{"formula": "orthorhombic Sc5Co4Si6", "sg": "Immm", "xc": "PBE", "cell length a [Å]": 3.903, "length of lattice vector b [Å]": 9.008, "lattice constant c [Å]": 13.09}
{"formula": "trigonal Cd6S3SeTe2", "sg": "P3m1", "xc": "PBEsol", "cell length a [Å]": 4.308, "lattice constant c [Å]": 21.14, "ρ_calc [g cm⁻³]": 5.399, "nearest-neighbor distance averaged over all atoms [Å]": 2.608, "min. Se–1NN distance [Å]": 2.621, "maximum distance from Se to its first-shell neighbors [Å]": 2.639}
{"formula": "In6GaAlN8", "sg": "P3m1", "xc": "PBEsol", "cell length a [Å]": 6.866, "lattice constant c [Å]": 5.568, "ρ_calc [g cm⁻³]": 6.556, "nearest-neighbor distance averaged over all atoms [Å]": 2.006}
{"formula": "Mn5O8", "sg": "C2/m", "case": "-1% biaxial strain in the (001) plane", "xc": "PBEsol", "remark": "doubtful: this method may have relaxed the cell to another structure than the given one", "cell length a [Å]": 9.470, "length of lattice vector b [Å]": 5.602, "lattice constant c [Å]": 4.887, "ρ_calc [g cm⁻³]": 5.216, "nearest-neighbor distance averaged over all atoms [Å]": 1.883, "min. Mn–1NN distance [Å]": 1.854, "observed": "Mn5O8 (C2/m): a = 10.34, b = 5.72, c = 4.85 Å (powder X-ray diffraction, on the paper's own axes); unstrained Mn5O8 (monoclinic, C2/m): density = 4.85 g/cm³ (293 K)"}
{"formula": "trigonal GaAlP2", "sg": "P3m1", "xc": "PBEsol", "cell length a [Å]": 3.847, "lattice constant c [Å]": 6.334, "ρ_calc [g cm⁻³]": 3.245, "nearest-neighbor distance averaged over all atoms [Å]": 2.360}
{"formula": "monoclinic NaVO2", "sg": "C2/m", "xc": "PBEsol", "cell length a [Å]": 5.075, "length of lattice vector b [Å]": 2.906, "lattice constant c [Å]": 5.700, "ρ_calc [g cm⁻³]": 4.393, "nearest-neighbor distance averaged over all atoms [Å]": 2.087, "conventional unit-cell parameter β [degrees]": 107.7, "observed": "a = 5.222, b = 2.975, c = 5.649 Å (powder, 20 K, diffraction, on the paper's own axes)"}
{"formula": "TaWC2", "sg": "R-3m", "case": "+1.2% uniaxial strain along [0001]", "xc": "PBE", "cell length a [Å]": 3.124, "lattice constant c [Å]": 15.49, "ρ_calc [g cm⁻³]": 14.79, "nearest-neighbor distance averaged over all atoms [Å]": 2.213, "min. Ta–1NN distance [Å]": 2.229, "maximum distance from Ta to its first-shell neighbors [Å]": 2.229}
{"formula": "monoclinic SiSBr2", "sg": "C2/m", "xc": "rVV10", "cell length a [Å]": 14.74, "length of lattice vector b [Å]": 3.327, "lattice constant c [Å]": 9.807, "ρ_calc [g cm⁻³]": 3.438, "nearest-neighbor distance averaged over all atoms [Å]": 2.278, "conventional unit-cell parameter β [degrees]": 117.9, "observed": "SiSBr2 (phase not stated): density = 2.945 g/cm³ (orthorhombic, X-ray density)"}
{"formula": "monoclinic SnSi7C8", "sg": "Cm", "case": "-1.5% uniaxial strain along [001]", "xc": "PBE", "cell length a [Å]": 21.40, "length of lattice vector b [Å]": 3.164, "lattice constant c [Å]": 5.389, "ρ_calc [g cm⁻³]": 3.868, "nearest-neighbor distance averaged over all atoms [Å]": 1.897, "min. Si–1NN distance [Å]": 1.819}
{"formula": "monoclinic Ge2SSe", "sg": "Pm", "case": "+2% biaxial strain in the (001) plane", "xc": "r²SCAN+rVV10", "cell length a [Å]": 4.578, "length of lattice vector b [Å]": 7.566, "lattice constant c [Å]": 10.70, "ρ_calc [g cm⁻³]": 4.596, "nearest-neighbor distance averaged over all atoms [Å]": 2.470, "min. S–1NN distance [Å]": 2.417}
{"formula": "rhombohedral PbSc2ZrO6", "sg": "R32", "xc": "PBEsol", "cell length a [Å]": 5.647, "lattice constant c [Å]": 13.76, "ρ_calc [g cm⁻³]": 6.349, "nearest-neighbor distance averaged over all atoms [Å]": 2.051}
{"formula": "YSc2In2N5", "sg": "Cm", "xc": "PBE", "cell length a [Å]": 10.94, "length of lattice vector b [Å]": 3.313, "lattice constant c [Å]": 8.063, "ρ_calc [g cm⁻³]": 6.206, "nearest-neighbor distance averaged over all atoms [Å]": 2.285, "conventional unit-cell parameter β [degrees]": 118.8}